DFT results

Task: estimate the MEAM (force field) result for Ni12Fe3Mn (P4/mmm, No. 123) (+1% uniaxial strain along [110]).
Answer: volume 11 Å³/atom

Q: What does MS0 give for GeH3Cl (Cmc21) (at 2 GPa)?
A: The electron effective mass is 0.54 m_e.

Q: What does HSE06 give for Sc2GeS4 (Fd-3m, No. 227)?
A: The volume is 23 Å³/atom.

Q: What does LDA+U give for C8H4Cr2Se8P2 (Cmce, No. 64) (remark: without LO-TO splitting)?
A: The highest zone-center phonon is 2333 cm-1.

Task: estimate the r2SCAN result for ZrCrAs (Pnma).
Answer: bulk modulus 130 GPa

Q: What does r²SCAN+D3(BJ) give for C2H12B2N2 (P21/c, No. 14)?
A: The volume is 7 Å³/atom.
In experiments on it, the volume is 7.55 Å³/atom (100 K, diffraction).

Task: estimate the HSE06 result for Ag3AuHg2O8 (P-1) (+2% uniaxial strain along [100]).
Answer: calculated smallest direct gap 2.024 eV, energy relative to the unstrained cell 1.334 meV/atom and uniaxial stress, positive in tension 1.809 GPa

Task: estimate the HSE06 result for BiCa4Te2Br (Cmme, No. 67).
Answer: volume 32 Å³/atom

Q: What does AM05 give for CoNb3 (P4/mmm, No. 123) (on the lattice of Nb3Ru)?
A: The magnetic moment is 0.2 μB/atom.

Task: estimate the PBEsol result for InCa3 (Cmcm, No. 63).
Answer: volume 34 Å³/atom

Q: What does r2SCAN give for Li2CdSi (Fm-3m)?
A: The elastic constant C44 is 52.98 GPa and the Poisson's ratio (Hill average) is 0.327.

Q: What does optB88-vdW give for 2H-TaLiSe2 (P63/mmc, No. 194)?
A: The hole mass (harmonic mean over directions) is 0.777 m_e, the shear modulus (Hill average) is 50.25 GPa, the Young's modulus (Hill average) is 122.6 GPa, the elastic constant C11 is 159.0 GPa and the elastic constant C12 is 41.50 GPa.

Task: estimate the HSEsol result for IrCoAl2 (P4/mmm).
Answer: density of states within about 0.2 eV of the Fermi level 0.160 states/eV per atom, spin polarisation near the Fermi level 24.95 % and largest spin moment on one atom 0.834 μB

Q: What does TM give for HgGeTe (C2/m, No. 12) (remark: doubtful: it includes the strain energy of another functional's geometry)?
A: The formation energy is 0.1 eV/atom.

Q: What does SCAN+rVV10 give for ZrPbSe3 (Pm-3m, No. 221)?
A: The median energy of the optical transitions is 2.178 eV.

Task: estimate the PBEsol result for Ga2Co4FeMn (P4/mmm, No. 123).
Answer: elastic constant C44 154.9 GPa, Poisson's ratio (Hill average) 0.310, longitudinal speed of sound in a polycrystal 6.190 km/s, transverse speed of sound in a polycrystal 3.248 km/s and elastic Debye temperature 483.7 K

Q: What does PBEsol give for Zr6GeSb2 (P-62c, No. 190)?
A: The density of states within about 0.4 eV of the Fermi level is 0.610 states/eV per atom.

Q: What does MGGAC give for SeS (P1, No. 1) (at 1.5 GPa) (remark: doubtful)?
A: The hole mass (harmonic mean over directions) is 0.590 m_e.

Task: estimate the PBEsol result for Ga6AuCa (P4/mmm, No. 123) (-1.5% biaxial strain in the (001) plane) (remark: doubtful: the k-mesh, or the interpolation on it, may be too coarse).
Answer: density of states within about 0.2 eV of the Fermi level 0.269 states/eV per atom

Task: estimate the PBEsol result for Ga3Al3Pd4 (Pm, No. 6) (Pm order with 50% unlike pairs).
Answer: formation energy -0.7 eV/atom

Q: What does r2SCAN give for anti-Ruddlesden–Popper Bi2Ca4O (+0.5% uniaxial strain along [100])?
A: The hole mass (harmonic mean over directions) is 0.229 m_e, the energy relative to the unstrained cell is 0.149 meV/atom and the uniaxial stress, positive in tension is 0.455 GPa.

Q: What does HISS give for ZnMgCo4La2 (Amm2, No. 38) (on the lattice of Sc2Co4MgZn)?
A: The density of states within about 0.2 eV of the Fermi level is 0.397 states/eV per atom.

Q: What does PBEsol give for inverse spinel TiMg2O4 (Imma, No. 74)?
A: The lattice constant a is 5.929 Å, the lattice constant b is 5.960 Å, the lattice constant c is 8.472 Å, the density is 3.560 g/cm³, the mean distance to the nearest neighbour is 1.968 Å and the shortest distance from Ti to its first shell of neighbours is 1.924 Å.
Experimentally, TiMg2O4 (spinel, Fd-3m) has a density of 3.53 g/cm³ (X-ray density).

Task: estimate the PBEsol+D3(BJ)-ATM result for Hg7Al (Fm-3m).
Answer: volume 21 Å³/atom